Calculated properties

[DFT (PBE)] ferroelectric orthorhombic hafnium dioxide, (001) plane strained biaxially by -1%: calculated bandgap energy = 4.35 eV; vs observed: unstrained HfO2 (phase not stated): band gap = 5.5 eV (approximate)
[HSE06@PBE] Si₂GeO₆ (space group #5): calculated bandgap energy = 6.79 eV
[optB86b-vdW] ThCo₅ (space group #191): calculated bandgap energy = 0.00 eV
[HSE06@PBE] AlIn2Ga3N6 (space group Cm), +1.5% uniaxial strain along [100]: calculated bandgap energy = 1.99 eV
[DFT (r2SCAN)] tetragonal barium titanium oxide, (110) plane strained biaxially by +2%: calculated bandgap energy = 2.24 eV; vs observed: unstrained BaTiO3 (tetragonal, P4mm): band gap = 3.2 eV
[DFT (PBE)] InCrO₃ (space group #33), (100) plane strained biaxially by +0.8%: calculated bandgap energy = 0.53 eV
[GLLB-SC] Mg₄SiGe (space group #166): calculated bandgap energy = 0.58 eV
[WC] Ti₂PtCu (space group #99): calculated bandgap energy = 0.00 eV
[DFT (r2SCAN)] orthorhombic perovskite barium lead oxide, under uniaxial strain of -1.5% in the [100] direction: calculated bandgap energy = 0.27 eV
[DFT (PBEsol)] InGa2P2As (space group P3m1): calculated bandgap energy = 0.65 eV
[DFT (PBEsol)] Sc₂NbVAl₄Sb₄ (space group #21), (010) plane strained biaxially by -1.6%: calculated bandgap energy = 0.00 eV
[HSE06@PBE] TeMoO₆ (space group #127): calculated bandgap energy = 2.10 eV
[PBE+D3(BJ)] antimony(III) selenide (space group #62), uniaxially strained by +3% along [010], zero transverse strain: calculated bandgap energy = 0.71 eV; vs observed: unstrained Sb2Se3 (Pnma): band gap = 1.2 eV (300 K)
[BLYP] CuAsF₄ (space group #65), P = 8 GPa: calculated bandgap energy = 0.00 eV
[HSE06+D3(BJ)-ATM] KBiTi₂O₆ (space group #225), P = 6 GPa: calculated bandgap energy = 2.98 eV; vs observed: K0.5Bi0.5TiO3 (alloy, P4mm) at ambient pressure: optical gap = 3.01 eV (ceramic, direct, UV-visible)
[HSE06@PBE] GaAl₃O₆ (space group #148): calculated bandgap energy = 6.42 eV; vs observed: GaAl3O6 (alloy, R-3c): band gap = 7.88 eV (film, XPS energy-loss onset)